First-principles data

Formula	Space group	Case	Theory	Result	measured
K₂ThCu₂S₄	#12	+1% biaxial strain in the (100) plane	CAM-B3LYP+SOC	calculated direct band gap 4.898 eV	unstrained K2ThCu2S4 (C2/m): optical gap = 2.17 eV (at an unstated temperature, by optical spectroscopy)
KLiMg₃O₄	#8	-	PBEsol	K0 76 GPa	-
PtNi₃	#166	+4.5% shear strain between [1-100] and [0001]	PBEsol	lowest zone-center optical phonon frequency (negative if imaginary) 67.10 cm^-1	-
Sc2Pd2Zn	Immm	-	HSE06	DOS near EF (about ±0.2 eV) 0.513 states/eV per atom	-
MnCuGa	#194	-	WC	DOS near EF (about ±0.2 eV) 0.631 states/eV per atom; spin polarization ratio near the Fermi energy -36.89 %; maximum site-projected spin moment 3.125 μB	-
MgTiCuZn	#216	-	LDA	E_f -0.13 eV/atom	-
Sr₂HfPtO₆	#12	-	r2SCAN+D3(BJ)-ATM	volume per atom 12.9 A^3/atom	-
LaCuOS	Cmme	-	MACE-MPA-0 (machine-learned potential)	E_f -2.12 eV/atom	-
Ga₅AlAs₄Sb₂	#25	-	HSE06	calculated bandgap energy 0.84 eV	-
tungsten diboride	#166	-	PBEsol	volume per atom 9.1 A^3/atom	WB2 (P6/mmm): volume = 8.03 Å³/atom (diffraction)
SnGeSeTe	#26	-	r2SCAN+rVV10	E_f -0.20 eV/atom	-
HfPtPd₂	#123	-	HSE12	DOS near EF (about ±0.2 eV) 0.079 states/eV per atom	-